DFT results

Compound & Symmetry & Method & Remark & Result & experiment \\
\hline
FeCr$_4$F$_{12}$ & Immm & r2SCAN+U & - & 3d orbital population per Fe atom (occupied states) 6.1; normalized first moment of the occupied Fe 3d projected density of states about E$_F$ -5.72 eV; 3d orbital population per Cr atom (occupied states) 4.0; normalized first moment of the occupied Cr 3d projected density of states about E$_F$ -3.66 eV; 2p orbital population per F atom (occupied states) 5.7; normalized first moment of the occupied F 2p projected density of states about E$_F$ -6.89 eV & - \\
Na3Ce2NpN6 & C2/m & HSE06 & - & calculated direct band gap 2.46 eV; calculated E$_g$ (with SOC) 2.16 eV; calculated minimum direct band gap with spin-orbit coupling 2.18 eV & - \\
RhTe & P2$_1$/c & r2SCAN & - & imaginary part of the interband dielectric function at 3 eV 12; imaginary part of the interband dielectric function at 5 eV 7.7 & - \\
HfZrTiNi$_3$PdAs$_4$ & Pm & r2SCAN & - & G-modulus 66.4 GPa; E-modulus 173 GPa; Poisson's ratio 0.30; crystallographic density D$_x$ 8.47 g/cm³; bulk modulus −V(∂P/∂V) 144 GPa; universal anisotropy factor A$_U$ 0.12 & - \\
ZnTi$_2$(PO$_4$)$_3$ & R$\bar{3}$c & r2SCAN+U & - & density-of-states mass of conduction electrons 12 m_e; CB effective density of states at 300 K 1e+21 cm⁻³; energy distance to the next-lowest conduction band with the same spin orientation 0.00 eV; energy separation to the opposite-spin conduction band minimum 1.21 eV; m$_h$* 6.3 m_e; density of states effective mass of holes 5.3 m_e & - \\
C$_{18}$H$_{18}$FNO & P$\bar{1}$ & HSE06 & - & calculated direct band gap 4.14 eV; calculated E$_g$ (with SOC) 4.11 eV & - \\
ScPtSi & P$\bar{6}$2m & r2SCAN & - & unscreened free-electron (Drude) plasma energy 3.53 eV; minimum unscreened plasma energy over polarizations 2.86 eV; energy of the lowest-lying plasmon 17.18 eV; opaque-surface solar absorptance α$_{sol}$ 52 %; visible light transmittance of a 10 nm film 33 %; hyperbolic window width 0.00 eV & - \\
Y2Au2Zn & P4/mbm & r2SCAN & - & unscreened free-electron (Drude) plasma energy 4.57 eV; minimum unscreened plasma energy over polarizations 4.11 eV; energy of the lowest-lying plasmon 11.06 eV; quasi-static Q$_{LSPR}$ (−ε$_1$/ε$_2$) at 633 nm 0.75; opaque-surface solar absorptance α$_{sol}$ 37 %; visible light transmittance of a 10 nm film 41 % & - \\
CaRuBO$_5$ & C2/c & r2SCAN & - & 4d orbital population per Ru atom (occupied states) 5.6; centre of gravity of the occupied Ru 4d states with respect to the top of the valence band -4.23 eV; 2p orbital population per B atom (occupied states) 1.0; centre of gravity of the occupied B 2p states with respect to the top of the valence band -5.54 eV; 2p orbital population per O atom (occupied states) 4.9; centre of gravity of the occupied O 2p states with respect to the top of the valence band -3.39 eV & - \\
FrY$_3$F$_{10}$ & Fm$\bar{3}$m & r2SCAN & - & average Bader volume of Fr 30.9 Å^3; average Bader volume of Y 11.9 Å^3; average Bader volume of F 13.4 Å^3 & - \\
PdAu$_2$Ga$_4$ & C2/m & r2SCAN & - & average Bader volume of Pd 18.9 Å^3; average Bader volume of Au 21.9 Å^3; average Bader volume of Ga 15.3 Å^3 & - \\
Pa$_2$H$_5$ & Ibam & r2SCAN & - & Re(ε) at 633 nm -6.1; ε$_2$ at 633 nm 12 & - \\
LaGa$_3$SnS$_7$ & P2$_1$/c & r2SCAN & - & average volume per atom 24 Å³ per atom & - \\
Y2Co3P4 & P-4m2 & r2SCAN & - & average volume per atom 15 Å³ per atom & - \\
AgCuSe & C2/m & r2SCAN & - & average volume per atom 20 Å³ per atom & AgCuSe (Pmmn): volume = 17.57 Å³/atom (diffraction) \\
RbNaBiF$_6$ & P$\bar{3}$1c & r2SCAN & - & magnitude of C$_Q$(Na) 0.907 MHz; highest nuclear quadrupole resonance frequency of sodium 0.453 MHz; main component V$_{zz}$ of the EFG tensor at Bi 6.26 ×10²¹ V/m²; asymmetry parameter of the electric field gradient at Bi 0.00; magnitude of C$_Q$(Bi) 63.9 MHz; highest nuclear quadrupole resonance frequency of bismuth 10.7 MHz & - \\
ErCu2Si2 & I4/mmm & r2SCAN & - & incompressibility 129 GPa & - \\
NaIn$_2$TiBr$_6$ & P$\bar{1}$ & r2SCAN+U+rVV10 & - & formation energy relative to the convex hull 23 meV/atom; crystallographic density D$_x$ 4.29 g/cm³ & - \\
C$_9$H$_{14}$Cl$_6$N$_2$O$_4$ & P2$_1$ & r2SCAN+rVV10 & - & average Bader volume of C 6.8 Å^3; average Bader volume of H 4.9 Å^3; average Bader volume of O 16.8 Å^3; average Bader volume of N 10.4 Å^3; average Bader volume of Cl 29.6 Å^3 & - \\
Sr2Ag5Zn4 & Fmmm & r2SCAN & metallic, and in good metals electrons carry most of the heat & K/G 2.79; longitudinal sound velocity v$_L$ 3.60 km s⁻¹; S-wave velocity V$_S$ 1.77 km s⁻¹; average speed of sound 1.99 km s⁻¹; θ$_{Debye}$ 214 K; minimum lattice thermal conductivity κ$_{min}$ 0.52 W/(m K) & - \\
LaAu$_5$In & P4/nmm & r2SCAN & - & reflectance at 450 nm 53 %; reflectance at 550 nm 60 %; reflectance at 633 nm 63 %; reflectance at 650 nm 62 % & - \\
V$_2$FeCoP$_2$ & Pmc2$_1$ & r2SCAN & - & average Bader volume of V 9.3 Å^3; average Bader volume of Fe 10.2 Å^3; average Bader volume of Co 10.4 Å^3; average Bader volume of P 14.3 Å^3 & - \\
SrLaIn & P3m1 & r2SCAN & - & mean atoms-in-molecules (AIM) charge on Sr 1.18 e; mean atoms-in-molecules (AIM) charge on La 0.96 e; mean atoms-in-molecules (AIM) charge on In -2.14 e & - \\
TaVB$_3$ & Cmcm & r2SCAN & metallic, and in good metals electrons carry most of the heat & K/G 1.29; longitudinal sound velocity v$_L$ 8.01 km s⁻¹; S-wave velocity V$_S$ 4.95 km s⁻¹; average speed of sound 5.46 km s⁻¹; θ$_{Debye}$ 779 K; minimum lattice thermal conductivity κ$_{min}$ 2.3 W/(m K) & - \\
Tl$_2$Sr$_2$NpO$_6$ & C2/m & r2SCAN & - & effective mass m$_n$* for electrons 7° away from [101] 3.0 m_e; effective mass m$_n$* for electrons 10° away from [10$\bar{1}$] 3.4 m_e; b-axis electron effective mass 4.5 m_e & - \\
La6CO3N2 & C2/m & r2SCAN & - & incompressibility 125 GPa & - \\
CuAsTe$_3$ & Cmc2$_1$ & r2SCAN+rVV10 & - & average volume per atom 28 Å³ per atom & - \\
Ca2BiScO6 & P21/c & r2SCAN shifted to the HSE06 gap & - & refractive index at 24° from [001] at a wavelength of 589 nm 2.08; index of refraction at 10° to the a-axis for a wavelength of 589 nm 2.09; n$_b$(589 nm) 2.10 & - \\
Mg$_5$Sn$_6$ & C2/m & r2SCAN & - & PDOS(E$_F$) of tin 5s orbitals per eV per atom of Sn 0.066; PDOS(E$_F$) of tin 5p orbitals per eV per atom of Sn 0.52 & - \\
Ta$_2$NbRh$_3$ & P4/mmm & r2SCAN & - & main component V$_{zz}$ of the EFG tensor at Ta -0.34 ×10²¹ V/m²; asymmetry parameter of the electric field gradient at Ta 0.00; magnitude of C$_Q$(Ta) 25.8 MHz; highest nuclear quadrupole resonance frequency of tantalum 5.53 MHz; main component V$_{zz}$ of the EFG tensor at Nb -1.53 ×10²¹ V/m²; asymmetry parameter of the electric field gradient at Nb 0.00 & - \\
NdAuSn & P63mc & r2SCAN & - & first-neighbor distance r(Au–Sn) 2.83 angstrom; first-neighbor distance r(Nd–Au) 3.08 angstrom & - \\
PI$_3$ & P$\bar{3}$1m & HSE06 & - & calculated energy band gap 2.3 eV & - \\